{"compound": "Nb3Ba2KO9", "space_group": "P-3m1, #164", "method": "r²SCAN", "cell volume per atom [Å3/atom]": 13}
{"compound": "MnCs2S2", "space_group": "Ibam, #72", "method": "r²SCAN", "K0 [GPa]": 22}
{"compound": "Tl3TaS4", "space_group": "I-43m", "lab value": "band gap = 2.7 eV (optical absorption edge)", "method": "HSE", "theoretical band gap [eV]": 3.2}
{"compound": "AlInO3(10-10) surface", "space_group": "P63/mmc, #194", "method": "r²SCAN", "γ_surf [J m-2]": 1.2}
{"compound": "AlIn2Sb3", "space_group": "I-4m2, #119", "method": "r²SCAN", "cell volume per atom [Å3/atom]": 33}
{"compound": "GaNa6As3(001) surface", "space_group": "P-1, #2", "method": "RPBE", "DFT-RPBE adsorption energy Ead of molecularly adsorbed CO2 [eV]": -0.76}
{"compound": "FeCoB2", "space_group": "P21/m", "method": "r²SCAN", "enthalpy of formation [eV per atom]": -0.2}
{"compound": "In2GeTe", "space_group": "I-42d, #122", "method": "HSEsol", "theoretical minimum direct band gap [eV]": 0.48, "bandgap calculated with spin–orbit coupling (SOC) [eV]": 0.29, "D_calc [g/cm3]": 5.64, "E_compound − E_competing phases [meV/atom]": 15}
{"compound": "alpha-zinc pyrovanadate", "method": "r²SCAN", "rigidity modulus [GPa]": 32, "tensile modulus [GPa]": 81}
{"compound": "rock-salt lead telluride", "space_group": "Fm-3m, #225", "lab value": "formation enthalpy = -73.2 kJ/mol (B1, 298 K)", "method": "r²SCAN+rVV10", "enthalpy of formation [eV per atom]": -0.5}
{"compound": "Hf3O3N2", "space_group": "Cmcm, #63", "system": "substitutional Mn impurity at the Hf site", "method": "r²SCAN, against HSE06's band edges", "donor ionization energy [eV]": 3.88, "EA − EV [eV]": 1.41, "trap depth of the deepest defect level, relative to the nearest band edge [eV]": 1.71}
{"compound": "hexagonal Pd2Ge(30-32) surface", "method": "r²SCAN", "work function Φ [eV]": 4.7}
{"compound": "Ag32Y31Pr", "space_group": "Im-3m, #229", "method": "r²SCAN", "cell volume per atom [Å3/atom]": 24}
{"compound": "TiCu3LiTe4", "space_group": "P-43m, #215", "method": "r²SCAN+rVV10", "enthalpy of formation [eV per atom]": -0.5}
{"compound": "DyFeO3 orthoferrite", "system": "neutral vacancy on the O sublattice", "method": "r²SCANh", "remark": "4f moments left out", "ΔM_tot per vacancy [μ_B]": 0.00}
{"compound": "IrTi3N", "space_group": "Cmcm, #63", "method": "GGA-PBEsol", "total magnetic moment per atom [Bohr magnetons per atom]": 0.0}